Calculated properties

## orthorhombic TiTaIrRu5 [Pmm2]
PET-OMat-S (machine-learned potential) results
V/N: 15 Å³/atom

## Cs2AgBiCl6 double perovskite
vdW-DF-C09 results
V/N: 31 Å³/atom
observed: volume 31.43 Å³/atom (293 K, diffraction)

## hexagonal ordered Si0.5Sn0.5 [P6_3mc], under biaxial strain of +2% in the (0001) plane
GFN1-xTB (tight binding) results
V/N: 28 Å³/atom

## rhombohedral Ir2Pt3Ni2 [R3m]
GGA-PBEsol results
V/N: 14 Å³/atom

## orthorhombic LiSr2AgP2 [Pmma]
r²SCAN results
V/N: 23 Å³/atom

## rhombohedral HfTi3C3Si [R3m], uniaxially strained by +1% along [0001]
HSE results
V/N: 12 Å³/atom

## tetragonal Sc2RuRhCo4C2 [I4/mmm]
GGA-PBEsol results
V/N: 12 Å³/atom

## monoclinic Y3ScBi4O12 [Pm]
MACE-MPA-0 (machine-learned potential) results
V/N: 15 Å³/atom